Computed values

La$_{3}$Pt$_{3}$InGa$_{2}$ (Amm2, orthorhombic)
functional: BEEF-vdW
atomic volume: 23.3 Å3/atom

Ca$_{4}$Rh$_{4}$SnSi$_{2}$GeN$_{4}$ (Pm, monoclinic)
functional: PET-OMAD-S (machine-learned potential)
atomic volume: 16.3 Å3/atom

ZnSiO$_{3}$ (R3m, rhombohedral)
functional: rigid-ion Morse (force field)
atomic volume: 9.4 Å3/atom
experiment: ZnSiO3 (C2/c): volume 11.05 Å³/atom (diffraction)

Rb$_{2}$MnI$_{6}$ (Fm$\bar{3}$m, cubic)
functional: MS0
atomic volume: 41.7 Å3/atom

1T-NbS$_{2}$
functional: r2SCAN+D3(BJ)
atomic volume: 19.2 Å3/atom

Zr$_{3}$Ni$_{4}$Ge$_{2}$Si$_{2}$ (Immm, orthorhombic)
functional: hybrid DFT (HSE06)
atomic volume: 14.4 Å3/atom

V$_{3}$WAl$_{2}$C$_{2}$ (P3m1, trigonal)
functional: DFT (PBEsol)
atomic volume: 12.1 Å3/atom

Sr$_{4}$Zn$_{2}$As$_{2}$BiSb (Cm, monoclinic)
functional: PET-OMat-S+D3(BJ) (machine-learned potential)
atomic volume: 29.6 Å3/atom

CuGa$_{2}$AsTe$_{2}$ (F222, orthorhombic)
functional: optPBE-vdW
atomic volume: 27.2 Å3/atom

Zr$_{3}$Ir$_{2}$RhIn$_{3}$ (P$\bar{6}$2m, hexagonal)
functional: hybrid DFT (HSE06)
atomic volume: 18.6 Å3/atom

BaAg2GaGe (P4/nmm)
functional: DFT (LDA)
atomic volume: 21.8 Å3/atom

CuAlSeTe (Cc, monoclinic)
functional: DFT (PBEsol)
atomic volume: 24.0 Å3/atom